Calculated properties

Formula, Space group, Case, Functional, Remark, Result, observed
W₄TaAl, "Cmmm, No. 65", -, PET-OMAD-S (machine-learned potential), -, Hill shear modulus 94.77 GPa; isotropic Young's modulus in the Voigt–Reuss–Hill (VRH) scheme 249.9 GPa; Poisson's ratio (Hill) 0.319; longitudinal sound speed in the polycrystalline material 4.648 km/s; polycrystalline shear wave velocity 2.398 km/s; Debye temperature Θ_D from the average sound velocity 318.3 K, -
SnGe, "P3m1, No. 156", +1.5% (112̄0) biaxial strain, hybrid DFT (HSE06), -, calculated band gap 0.19 eV, -
Nb₃Ta₃As₃Sb₂P, "C2, No. 5", -0.75% (001) biaxial strain, DFT (r2SCAN), without LO-TO splitting, highest Γ-point phonon frequency 347 1/cm, -
LaAgTe2, P-421m, -, hybrid DFT (HSE06), -, electron effective mass m* 0.33 m₀, -
Cs4RbCuO2Se, P4/mmm, -, DFT (PBEsol), -, single-crystal elastic constant C33 46.30 GPa; single-crystal elastic constant C44 4.99 GPa; Poisson's ratio (Hill) 0.341; longitudinal sound speed in the polycrystalline material 2.739 km/s; polycrystalline shear wave velocity 1.346 km/s; Debye temperature Θ_D from the average sound velocity 139.0 K, -
Cs₂LiNaS₂, "C2/m, No. 12", -, hybrid DFT (HSE06), -, calculated band gap 2.98 eV, -
CrS, P63/mmc, -, r2SCAN+SOC, not the ground state, density of electronic states g(E) within roughly 0.2 eV on either side of the Fermi level 0.415 states/eV per atom; maximum spin magnetic moment on a single atom 3.827 μ_B; maximum absolute m_orb over all atomic sites 0.018 μ_B, "CrS (C2/c): ordered moment = 3.4 μB (for Cr, 77 K)"
Al₃PdRu₂, "Cmmm, No. 65", -, LAK, -, density of electronic states g(E) within roughly 0.2 eV on either side of the Fermi level 0.191 states/eV per atom, -
AgAlSiTe3Se, P1, -, DFT (r2SCAN), -, avg. distance from Se to its 3 NNs 2.483 Å, -
Ga₂InBAs₄, "R3m, No. 160", -, DFT-LDA, -, density of electronic states g(E) within roughly 0.2 eV on either side of the Fermi level 0.036 states/eV per atom, -
Pd₂SrBaAs₂, "P3̄m1, No. 164", -, DFT (PBEsol), -, single-crystal elastic constant C33 86.58 GPa; single-crystal elastic constant C44 27.46 GPa; orientationally averaged unscreened plasma frequency 4.425 eV; in-plane Drude plasma frequency 5.332 eV; ω_p ∥ c 1.367 eV; (ρλ)_avg over directions 15.38 10⁻¹⁶ Ω m², -
Mg4Sb2O, I4/mmm, -, TPSS, -, ΔE_f -1.05 eV atom⁻¹, -
Lu2OSeF2, R-3m, -, PET-OMat-S (machine-learned potential), -, atomic volume 14.8 Å^3/atom, -
SrPdAu4, F-43m, -, DFT (PBEsol), -, lowest Γ-point phonon frequency excluding acoustic modes (imaginary reported as negative) 35.87 1/cm, -
Ga₃InN₃As, "Cm, No. 8", +1% (010) biaxial strain, PET-OMat-S (machine-learned potential), -, atomic volume 15.4 Å^3/atom, -
B-Ta2O5, C2/c, -1% biaxial strain in the (001) plane, AM05, -, calculated band gap 3.20 eV, unstrained Ta2O5 (phase not stated): band gap = 4.2 eV (300 K)
LiSO₃F, "C2/m, No. 12", +0.75% (001) biaxial strain, r2SCAN+D3(BJ), -, first-shell F bond distance (max.) 1.572 Å; strain perpendicular to the (001) plane -0.354 %, -
wurtzite CdSe, P63mc, at 2 GPa, DFT (PBEsol), -, bulk modulus B 61 GPa, CdSe (P63mc) at ambient pressure: bulk modulus = 53.4 GPa
PbSnGe₂Te₆, "P312, No. 149", -, hybrid DFT (HSE06), doubtful: it includes the strain energy of another functional's geometry, ΔE_f -0.18 eV atom⁻¹, -
Ba2OsBiO6, R-3, +0.75% uniaxial strain along [1-100], SOGGA, not the ground state, total magnetic moment per atom 0.30 μ_B/atom, -
ZnRuLa₄, "Cmmm, No. 65", -, DFT (r2SCAN), -, atomic volume 35.3 Å^3/atom, -
WHgN₂, "P6₃/mmc, No. 194", -, DFT (PBEsol), -, density of electronic states g(E) within roughly 0.2 eV on either side of the Fermi level 0.313 states/eV per atom, -
Ca₅As₅P₃, "Cm, No. 8", -, DFT (r2SCAN), -, ΔE_f -1.05 eV atom⁻¹, -
MgPb2SnSe4, C2/m, at 2 GPa, hybrid DFT (HSE06), -, unit-cell parameter a 13.90 Å; cell length b 4.159 Å; c-axis length 7.246 Å; density ρ 7.036 g/cm3; mean distance to the closest neighbouring atom 2.847 Å; minimum distance from Pb to its nearest neighbors 2.951 Å, -
AlCuNi₂, "I4/mmm, No. 139", -1% (001) biaxial strain, rev-vdW-DF2, -, calculated band gap 0.00 eV, -
Zn₂MgRb₂Se₄, "C2/m, No. 12", -, r2SCAN-L, -, calculated band gap 2.35 eV, -
Sc2Al3Ge, R-3m, -, MACE-MPA-0 (machine-learned potential), without LO-TO splitting, highest Γ-point phonon frequency 426 1/cm, -
InTaMg₂, "P4/mmm, No. 123", -, DFT (PBEsol), -, Debye temperature Θ_D from the average sound velocity 340.2 K, -
CaMnF6, R-3, -4.5% uniaxial strain along [0001], DFT-LDA, -, total magnetic moment per atom 0.38 μ_B/atom, -
Sn₂S₂SeTe, "P3m1, No. 156", -, rVV10, -, single-crystal elastic constant C33 34.19 GPa; single-crystal elastic constant C44 9.70 GPa; Poisson's ratio (Hill) 0.323, -
AlPd, "P2₁3, No. 198", +2% (001) biaxial strain, optB88-vdW, -, atomic volume 15.2 Å^3/atom, -
Co₄RhTa, "F4̄3m, No. 216", -, DFT (PBEsol), -, lowest Γ-point phonon frequency excluding acoustic modes (imaginary reported as negative) 105.0 1/cm, -